Measurements on GeSe (Pnma) find a volume of 22.91 Å³/atom (diffraction). r²SCAN+rVV10 predicts that GeSe (germanium selenide) [Pmmn] has a cell volume per atom of 26.5 Å3/atom.

r²SCAN predicts that the titanium tantalum tin oxide Ti₆TaSnO [Pmn2₁] has an E_f of -0.74 eV/atom.

r²SCAN gives the (101) facet of Ru₂ZrAl intermetallic [P4/mmm] a specific surface energy of 2.52 J/m^2.

Measurements on Tl2WO4 (phase not stated) find a formation enthalpy of -1159 kJ/mol (298 K). r²SCAN+rVV10 predicts that Tl₂WO₄ (thallium tungstate) [C2/m] has an E_f of -1.76 eV/atom.

r²SCAN+rVV10 predicts that the potassium zirconium selenide KZr₂Se₄ [Cmcm] has a D_calc of 5.14 g cm⁻³, an energy above the convex hull of competing phases of 78 meV/atom, an E_coh of 4.94 eV/atom and a D(EF) of 0.33 per eV per atom.

r²SCAN predicts that the magnesium tin iodide MgSnI₄ [P2₁/m] has a cell volume per atom of 39.9 Å3/atom.

In experiments on NbSe2 (P-6m2), the volume is 21.56 Å³/atom (diffraction). r²SCAN+rVV10 predicts that NbSe₂ (niobium diselenide) [P6̄2c] (spin polarisation off) has a cell volume per atom of 23.0 Å3/atom.

r²SCAN predicts that the (10-13) surface of TmCuZn2O4 [P-3m1] has a specific surface energy of 1.23 J/m^2.

r²SCAN+rVV10 predicts that the lithium barium bismuth telluride LiBa₂BiTe [P6₃/mmc] has a D_calc of 5.53 g cm⁻³, an energy above the convex hull of competing phases of 2 meV/atom and an E_coh of 3.69 eV/atom.

HSE gives a neutral V_Te center in zinc beryllium telluride ZnBe₂Te₃ [Cc] a total magnetic moment difference (cell with one vacancy minus perfect cell) of 0.00 μ_B.

r²SCAN+rVV10 gives the manganese tin oxide MnSn₃O₈ [Cmmm] a B0 of 218 GPa.

r²SCAN+rVV10 predicts that the silver copper tantalum telluride AgCu₂TaTe₄ [P4̄2m] has an E_f of -0.27 eV/atom.

r²SCAN gives the nickel iridium aluminum silicide Ni₈IrAl₈Si₂ [R3̄m] a B0 of 177 GPa.

GGA-PBEsol gives Na2AlThHO4 [I4/mcm] a B0 of 96 GPa.

HSE predicts that AgIn₂₇As₂₇I [R3] has an E_f of -0.33 eV/atom.

r²SCAN gives the (102) facet of Fe₅Ni₃ intermetallic [P4/mmm] a WF of 4.25 eV.

r²SCAN gives a SnGe₄O₉(201̄) slab [C2] a specific surface energy of 1.09 J/m^2.

r²SCAN+rVV10 predicts that the cesium indium gallium fluoride Cs₂InGaF₆ [R3̄m] has a magnetization M of 0.00 Bohr magnetons per atom.

r²SCAN gives MnAg3Au2 [C2/m] a cell volume per atom of 17.1 Å3/atom.

the study of adsorption in the RPA (on RPBE's orbitals and structures) predicts that a CrB-type nickel monoboride(010) slab (sites: 2) has a RPA energy of H at the top site relative to its most stable non-top site of -0.37 eV and an energy of on-top CO relative to the most favourable alternative site in the random-phase approximation of -0.80 eV.

r²SCAN gives the mercury zinc beryllium sulfide Hg₂ZnBeS₄ [I4̄] a B0 of 72 GPa.

r²SCAN gives the rhodium tantalum oxide RhTa₂O₆ [P4₂/mnm] a largest site-resolved magnetic moment of 0.62 μ_B, a saturation magnetization of 0.00 T and a min(E_non-FM) − EFM of -32 meV per magnetic atom.

r²SCAN predicts that BaCu₁₁Al₂ intermetallic [Ibam] has a magnetization M of 0.00 Bohr magnetons per atom.

r²SCAN gives the (100) facet of scandium titanium germanide Sc₃Ti₂Ge₃ [Pnma] a specific surface energy of 1.52 J/m^2.

r²SCAN gives MgZnAl4As4Te2 [Pmc21] a D_calc of 4.10 g cm⁻³ and an E_coh of 3.43 eV/atom.

r²SCAN+rVV10 predicts that the yttrium copper sulfide YCuS₂ [Pnma] has a calculated bandgap energy of 1.86 eV.

r²SCAN predicts that a Lu₃Mg₂GaGe₂O₁₂(112̄) slab [P1] has a specific surface energy of 1.53 J/m^2.

GGA-PBEsol predicts that the (202̄3) facet of tungsten cobalt germanide W₂Co₃Ge [P6₃/mmc] (spin polarisation off) has a specific surface energy of 3.04 J/m^2.

r²SCAN+rVV10 gives the (100) facet of copper beryllium tin telluride Cu₂BeSnTe₄ [I4̄] a specific surface energy of 0.64 J/m^2.

HSEsol predicts that the silver mercury vanadium oxide AgHgVO₄ [C2/c] has a calculated bandgap energy of 3.00 eV.

r²SCAN predicts that the (111) surface of Au3In7 [Im-3m] has a WF of 4.01 eV.

r²SCAN predicts that Ba₂La₃As₂S₃ [I4/mmm] has an E_f of -2.16 eV/atom.